{"compound": "ZnCdPbO3", "space_group": "P4mm", "system": "on the lattice of ZnCdSnO3", "method": "rev-vdW-DF2", "density of electronic states g(E) within roughly 0.4 eV on either side of the Fermi level [states/eV per atom]": 0.085}
{"compound": "CuH4CoO4", "space_group": "P-1, no. 2", "method": "optB86b-vdW", "max. atomic spin moment ms [Bohr magnetons]": 2.678}
{"compound": "Nb3Pt2Al7", "space_group": "Fmmm, no. 69", "system": "on the lattice of Nb3Ni2Al7", "method": "GGA-PBEsol", "density of electronic states g(E) within roughly 0.4 eV on either side of the Fermi level [states/eV per atom]": 0.677}
{"compound": "B2PN", "space_group": "P-4m2, no. 115", "system": "-0.8% biaxial strain in the (001) plane", "method": "PET-OMat-S (machine-learned potential)", "atomic volume [Å3/atom]": 8.7}
{"compound": "LaSb2FeO6", "space_group": "R3", "method": "HSE03", "theoretical bandgap [eV]": 2.30}
{"compound": "SiIn", "space_group": "Fm-3m", "method": "DFT-LDA", "density of electronic states g(E) within roughly 0.2 eV on either side of the Fermi level [states/eV per atom]": 0.470, "mean carrier speed at the Fermi energy [10⁵ m/s]": 12.59, "E − E(I-4m2) [meV atom⁻¹]": 14.45}
{"compound": "MoReS4", "space_group": "P-6m2", "system": "at 1 GPa", "method": "rVV10", "atomic volume [Å3/atom]": 18.1}
{"compound": "TaNbCN", "space_group": "Cm, no. 8", "system": "+1.2% uniaxial strain along [100]", "method": "optB88-vdW", "density of electronic states g(E) within roughly 0.2 eV on either side of the Fermi level [states/eV per atom]": 0.526, "mean carrier speed at the Fermi energy [10⁵ m/s]": 3.325, "E_strained − E_unstrained [meV atom⁻¹]": 2.045, "tension-positive uniaxial stress [GPa]": 4.761}
{"compound": "MgSiO3 (magnesium metasilicate)", "space_group": "C2/m, no. 12", "system": "+2.25% uniaxial strain along [010], other dimensions held", "method": "GGA-PBE", "average electron effective mass [m_e]": 0.42}
{"compound": "CaReSbBi", "space_group": "I4/mmm, no. 139", "method": "MACE-MPA-0 (machine-learned potential)", "ΔHf [eV atom⁻¹]": 0.03}
{"compound": "GeSi3C3Sn", "space_group": "P3m1, no. 156", "system": "+1.5% biaxial strain in the (0001) plane", "method": "GGA-PBEsol", "atomic volume [Å3/atom]": 14.2}
{"compound": "Ba2SrTi3O9", "space_group": "Cmmm, no. 65", "system": "+2% biaxial strain in the (001) plane", "method": "mBJ", "theoretical lowest direct bandgap [eV]": 2.806}
{"compound": "CaSrSn2O6", "space_group": "P4/mmm, no. 123", "method": "LAK", "average electron effective mass [m_e]": 0.25}
{"compound": "CuGaW2O8", "space_group": "C2/c, no. 15", "method": "r²SCAN", "theoretical bandgap [eV]": 0.87}
{"compound": "In6AlAs7", "space_group": "I-4m2, no. 119", "method": "PET-OMAD-S (machine-learned potential)", "modulus of rigidity (Hill average) [GPa]": 26.18, "isotropic Young's modulus in the Voigt–Reuss–Hill (VRH) scheme [GPa]": 67.83, "C11 [GPa]": 97.37, "C12 [GPa]": 25.08, "C13 [GPa]": 43.82, "C33 [GPa]": 76.57}
{"compound": "WMoO6", "system": "sheet, +2% biaxial strain in its plane", "method": "HSE", "remark": "doubtful", "electron affinity χ [eV]": 7.07}
{"compound": "TiNi3GeSi3", "space_group": "Pm, no. 6", "method": "GGA-PBEsol", "atomic volume [Å3/atom]": 13.0}
{"compound": "Cd2Zn2SeSTe2", "space_group": "P3m1", "method": "PET-OMat-S (machine-learned potential)", "ΔHf [eV atom⁻¹]": -0.56}
{"compound": "Cd2PCl", "space_group": "P3m1, no. 156", "method": "r²SCAN", "atomic volume [Å3/atom]": 28.1}
{"compound": "AlSb (aluminum antimonide)", "space_group": "F-43m, no. 216", "expt.": "formation enthalpy -50.4 kJ/mol, or -0.261 eV per atom", "method": "revTPSS", "ΔHf [eV atom⁻¹]": -0.09}
{"compound": "Fe2SeTe", "space_group": "P-6m2", "method": "GGA-PBEsol", "magnetic moment [Bohr magnetons per atom]": 0.83}
{"compound": "LiYNCl", "space_group": "R3m, no. 160", "method": "PET-OMat-S+D3(BJ) (machine-learned potential)", "ΔHf [eV atom⁻¹]": -1.79}
{"compound": "δ-tungsten carbide", "expt.": "density 15.6 g/cm³ (298 K), a = 2.906, c = 2.839 Å (δ-WC, hexagonal, 298 K)", "method": "GGA-PBE", "mass per unit volume [g/cm^3]": 15.41, "mean NN distance [Å]": 2.209, "lattice constant a [Å]": 2.924, "unit cell dimension c [Å]": 2.850, "average of the 6 shortest interatomic distances from the C site [Å]": 2.209}
{"compound": "Mn3GaN", "space_group": "Pm-3m", "expt.": "ordered moment 2.34 μB (cubic, for Mn, 4.2 K)", "method": "DFT-LDA", "density of electronic states g(E) within roughly 0.2 eV on either side of the Fermi level [states/eV per atom]": 0.718, "spin polarization around the Fermi energy [%]": -25.67, "max. atomic spin moment ms [Bohr magnetons]": 0.972}